strontium zirconium oxide (Sr$_6$ZrO$_8$) in Fm$\bar{3}$m, no. 225, +3% [111] uniaxial strain by vdW-DF3-opt2 → mean atomic volume 17.5 Å3/atom
AgIn4AlTe8 in P-42m by optB88-vdW → mean atomic volume 36.0 Å3/atom
FeAu2Cu in P4/mmm by HSE06 → mean atomic volume 15.3 Å3/atom
Ca$_4$LaB$_3$O$_{10}$ in Cm, no. 8, P = 7.5 GPa by r2SCAN → mean atomic volume 12.1 Å3/atom [experimental value: Ca4LaB3O10 (Cm) at ambient pressure: volume 13.01 Å³/atom (diffraction)]
Hf$_3$TiCN$_3$ in P3m1, no. 156 by PET-OMat-S (machine-learned potential) → mean atomic volume 11.4 Å3/atom
niobium chromium carbide (Nb$_3$CrC$_4$) in Pm$\bar{3}$m, no. 221 by MS1 → mean atomic volume 10.8 Å3/atom
Mg$_2$NbPd$_3$ intermetallic in P4/mmm, no. 123, (100)-plane biaxial strain: +1% by N12 → mean atomic volume 15.8 Å3/atom
magnesium zinc oxide (Mg$_3$ZnO$_4$) in P$\bar{6}$m2, no. 187 by LAK → mean atomic volume 11.2 Å3/atom
AuCu5Sn2 in Amm2 by PBEsol → mean atomic volume 14.7 Å3/atom
HfZrAg$_2$ intermetallic in P4mm, no. 99 by HSE06 → mean atomic volume 19.9 Å3/atom
Pt3Pd3Ge2Si in Amm2 by r2SCAN → mean atomic volume 14.9 Å3/atom
CdMg$_7$S$_5$Se$_3$ in P3m1, no. 156 by PET-OMat-S (machine-learned potential) → mean atomic volume 24.9 Å3/atom
LiGaSSe in I2$_1$2$_1$2$_1$, no. 24 by r2SCAN → mean atomic volume 21.6 Å3/atom
potassium lithium zinc telluride (KLiZnTe$_2$) in P3m1, no. 156 by r2SCAN → mean atomic volume 29.4 Å3/atom
rubidium potassium lithium selenide (RbKLi$_2$Se$_2$) in P4mm, no. 99, (110)-plane biaxial strain: +1.5% by PBEsol+D3(BJ) → mean atomic volume 24.0 Å3/atom
GePb$_2$Te$_3$ in P$\bar{3}$m1, no. 164, P = 4 GPa by r2SCAN → mean atomic volume 29.7 Å3/atom